Computed values

| Compound | Space group | System | Method | Remark | Result | expt. |
|---|---|---|---|---|---|---|
| Sr2NiCuP2 | P-6m2 | - | DFT (PBEsol) | without LO-TO splitting | top zone-centre optical mode 318 cm^-1 | - |
| Te2As2S | R-3m | sheet, 1 layer | vdW-DF-cx | - | valence band maximum below the vacuum level 4.97 eV | - |
| Rb2Na2ThO4 | C2/m | Ca substituting for Na, 1 in 6 | PET-OMat-S (machine-learned potential) | - | substitutional energy -1.54 eV | - |
| TiRhAs | F-43m | - | DFT-LDA | - | isotropic aggregate VP 5.864 km s⁻¹; transverse acoustic velocity vT in polycrystalline form 2.827 km s⁻¹; Debye temperature from elastic wave velocities 374.2 K | - |
| InAl8 | I4/mmm | - | SevenNet-0 (machine-learned potential) | - | bulk modulus 61 GPa | - |
| monoclinic HgS2Se2Zn3 | C2 | - | MACE-MPA-0 (machine-learned potential) | - | bulk modulus 57 GPa | - |
| monoclinic MgSe3SiTeTl2 | Cm | - | DFT (PBEsol) | - | bulk modulus 27 GPa | - |
| monoclinic As2BRb3 | C2/c | - | r2SCAN meta-GGA | - | volume per atom 34.9 Å³/atom | volume = 34.62 Å³/atom (diffraction) |
| La3ScO6 | Amm2 | (010) surface, 18.7 Å film | DFT-LDA | - | conduction band minimum below the vacuum level 2.06 eV | - |
| hexagonal FrScSe2 | P63/mmc | (11-20) slab, slab thickness = 10.0 Å | HSE06 hybrid DFT | - | theoretical Eg 2.38 eV | - |
| orthorhombic F6OSn4 | P212121 | (001) slab, slab thickness = 8.0 Å | TASK | - | conduction band minimum below the vacuum level 0.88 eV | - |
| tetragonal MgSc4Y | P4/mmm | (101) slab, slab thickness = 9.6 Å | MS1 | - | work function φ 3.05 eV | - |
| orthorhombic IrLa4Ru | Cmmm | (010) slab, slab thickness = 14.2 Å | r2SCAN meta-GGA | - | E_surf 0.72 J/m^2 | - |
| monoclinic AlGaMgO4 | Cm | point defect Pb_Al (6-fold site), 1-in-8 replacement | WC | doubtful: it includes the strain energy of another functional's geometry | substitutional energy 7.23 eV | - |
| tetragonal Pt2RuSc3 | P4/mmm | - | r2SCAN+rVV10 | - | density of electronic states g(E) within roughly 0.4 eV on either side of the Fermi level 0.392 states/eV per atom | - |
| rhombohedral Ge3Pt5Si2Ti5 | R3m | - | HSE06 hybrid DFT | - | theoretical max. energy gap near EF 1.661 eV; theoretical HOMO-LUMO energy gap ΔEHL 1.661 eV | - |
| tetragonal CuLaNiSi2 | I-4m2 | - | r2SCAN meta-GGA | - | lattice constant a 4.135 Å; lattice parameter c 9.717 Å; mass density 6.343 g/cm³; nearest-neighbor distance averaged over all atoms 2.539 Å; shortest interatomic distance d_min 2.378 Å | - |
| trigonal AlNi4ZnZr2 | P-3m1 | (10-10) slab, slab thickness = 3.5 Å | MS-B86bl | doubtful: it includes the strain energy of another functional's geometry | E_surf 2.46 J/m^2 | - |
| tetragonal AlW4 | I4/m | - | r2SCAN meta-GGA | - | density of electronic states g(E) within roughly 0.4 eV on either side of the Fermi level 0.446 states/eV per atom | - |
| tau-manganese aluminum | P4/mmm | point defect Bi_Mn, 1-in-16 replacement | r2SCAN meta-GGA | doubtful | net spin magnetization integrated over the cell 42.39 μ_B | - |
| orthorhombic NO3Sr2Ta | Cmcm | - | DFT-LDA | doubtful: it includes the strain energy of another functional's geometry | E_f -3.07 eV/atom | - |
| rhombohedral C3Cr2Hf2 | R3m | - | r2SCAN meta-GGA | doubtful | polycrystalline shear modulus in the Voigt-Reuss-Hill approximation 117.6 GPa; Hill-averaged Young's modulus 291.7 GPa; stiffness matrix element C11 395.2 GPa; stiffness matrix element C12 108.3 GPa; stiffness matrix element C13 106.8 GPa; stiffness matrix element C33 271.8 GPa | - |
| trigonal CoLaZn | P31m | point defect Ar_i^0, 27-site supercell | HSE06 hybrid DFT | - | density of electronic states g(E) within roughly 0.4 eV on either side of the Fermi level 0.485 states/eV per atom | - |
| hexagonal calcium monophosphide | P-62m | point defect Pb_P (site 1 of 2), 1-in-18 replacement | M08-HX | doubtful | theoretical max. energy gap near EF 2.101 eV; theoretical HOMO-LUMO energy gap ΔEHL 2.101 eV; net spin magnetization integrated over the cell 1 μ_B | - |
| NiSi2 | Fm-3m | Cd substituting for Si, 1 in 32 | optB88-vdW | doubtful | density of electronic states g(E) within roughly 0.4 eV on either side of the Fermi level 0.305 states/eV per atom | - |
| orthorhombic AuNiSn2 | Pmmn | - | SevenNet-l3i5 (machine-learned potential) | - | volume per atom 20.7 Å³/atom | - |
| Cd4Hg2Se3Te3 | P3m1 | neutral Cd vacancy (site 3 of 4), 36-atom cell, from the pure elements | DFT-LDA | doubtful: it includes the strain energy of another functional's geometry | energy of formation 3.38 eV | - |
| triclinic Cs2H2S4Th | P-1 | - | HSE12s | - | theoretical minimum direct energy gap 3.644 eV | - |
| monoclinic Co4IrRh2 | C2/m | point defect Pd_Rh, 1-in-10 replacement | DFT (PBEsol) | - | lattice constant a 8.521 Å; unit cell dimension b 2.610 Å; lattice parameter c 7.588 Å; average bond length at the dopant site (12 nearest neighbors) 2.598 Å; relative change in volume per atom 0.308 % | - |
| tetragonal Pt5TiV4 | P4/mmm | (110) slab, slab thickness = 7.6 Å | HSE06 hybrid DFT | - | work function φ 4.61 eV | - |
| orthorhombic ordered K0.6Na0.4I | Immm | - | DFT-LDA | - | theoretical Eg 3.26 eV | - |
| monoclinic C5Zr6 | C2/m | point defect Ge_C (site 1 of 3), 1-in-15 replacement | optB88-vdW | - | density of electronic states g(E) within roughly 0.4 eV on either side of the Fermi level 0.309 states/eV per atom | - |